Simulation summary

| Compound | Symmetry | Case | Theory | Remark | Volume [Å³/atom] | measured |
|---|---|---|---|---|---|---|
| ordered Mg0.5Cd0.5S | P3m1 | under uniaxial strain of +1.5% in the [11-20] direction | BLYP | - | 26.1 | - |
| SnCdZnO3 | P3m1 | - | SevenNet-l3i5 (machine-learned potential) | - | 16.3 | - |
| rhombohedral barium titanium oxide | - | at 5 GPa | rigid-ion Morse (force field) | doubtful | 12.5 | BaTiO3 (R3m) at ambient pressure: volume = 12.84 Å³/atom (diffraction) |
| Ba4HfSn3O12 | Im-3m | - | GGA-PBE | - | 14.7 | - |
| SiC (carborundum) | Cm | - | PET-OMat-S (machine-learned potential) | - | 11.2 | SiC (51-layer polytype, R3m): volume = 10.34 Å³/atom (diffraction) |
| ordered PbS0.75Se0.25 | R-3m | at 1.5 GPa | PW91 | - | 27.3 | - |
| wurtzite cadmium(II) selenide | - | - | Stillinger-Weber (force field) | - | 27.7 | volume = 28.05 Å³/atom (diffraction) |
| 1T-tantalum disulphide | P-3m1 | at 2 GPa | r2SCAN+rVV10 | - | 18.7 | TaS2 (Fmm2) at ambient pressure: volume = 35.06 Å³/atom (diffraction) |
| GeSi2N4 | Pm | -0.8% biaxial strain in the (100) plane | PET-OMat-S+D3(BJ) (machine-learned potential) | - | 11.0 | - |
| BaSrZrSnO6 | I-4 | - | SevenNet-l3i5 (machine-learned potential) | - | 14.6 | - |
| EuSr3Ti4O12 | P4/mmm | - | PBE+U | - | 12.3 | - |
| rock-salt RbCl | Fm-3m | - | LAK | - | 35.3 | volume = 35.60 Å³/atom (diffraction) |
| HFeS2 | Cmcm | at 3 GPa | GGA-PBE | doubtful | 13.6 | - |
| Hf3TiO8 | P2/m | - | PET-MAD-S 1.6 (machine-learned potential) | - | 12.0 | - |
| GaAs (gallium monoarsenide) | R-3m | - | MACE-MPA-0 (machine-learned potential) | - | 23.8 | GaAs (F-43m): volume = 22.59 Å³/atom (diffraction) |
| In2MnF4 | I4/mmm | - | CHGNet 0.3.0 (machine-learned potential) | - | 17.7 | - |
| ordered InSb0.6As0.4 | I-4m2 | ε_biax = -1.5% in the (001) plane | PET-OMat-S (machine-learned potential) | - | 33.3 | - |
| ordered Sc0.625Al0.375N | P3m1 | - | PET-MAD-S 1.6 (machine-learned potential) | - | 12.8 | - |
| fluorite-type nickel disilicide | - | - | RPBE | - | 13.8 | volume = 13.17 Å³/atom (diffraction) |
| VPt2Si3 | Pmc2_1 | - | MACE-MPA-0 (machine-learned potential) | - | 14.5 | - |
| AuAlO3 | C2/c | - | GGA-PBE | - | 11.9 | - |
| AlInP2 | P3m1 | - | GGA-PBEsol | - | 21.1 | - |
| SrCaCr2O5 | Pmmm | - | PET-OMat-S (machine-learned potential) | not the ground state | 12.9 | - |
| B2 RuAl | Pm-3m | - | GGA-PBE | - | 13.6 | volume = 13.39 Å³/atom (diffraction) |
| ordered RuGe0.25Si0.75 | R3 | - | GGA-PBEsol | - | 13.2 | - |
| Rh | Fm-3m | at 6 GPa | PET-OMat-S (machine-learned potential) | - | 13.7 | Rh (Fm-3m) at ambient pressure: volume = 13.75 Å³/atom (diffraction) |
| ScGa2Al2N5 | R3m | - | GGA-PBEsol | - | 11.6 | - |
| Li2BiNbO6 | P4/m | at 4 GPa | SevenNet-0 (machine-learned potential) | - | 12.2 | - |
| AlB2N2P | Cm | under uniaxial strain of -1% in the [001] direction | PBE+D3(BJ) | - | 12.4 | - |
| NaCaLaI6 | P312 | - | GGA-PBEsol | - | 40.9 | - |
| ordered FeGe0.25Si0.75 | R3 | - | LDA | - | 10.8 | - |
| bct elemental tin | I4/mmm | under uniaxial strain of -2.4% in the [100] direction | r²SCAN | - | 26.9 | unstrained Sn (I4/mmm): volume = 29.51 Å³/atom (diffraction) |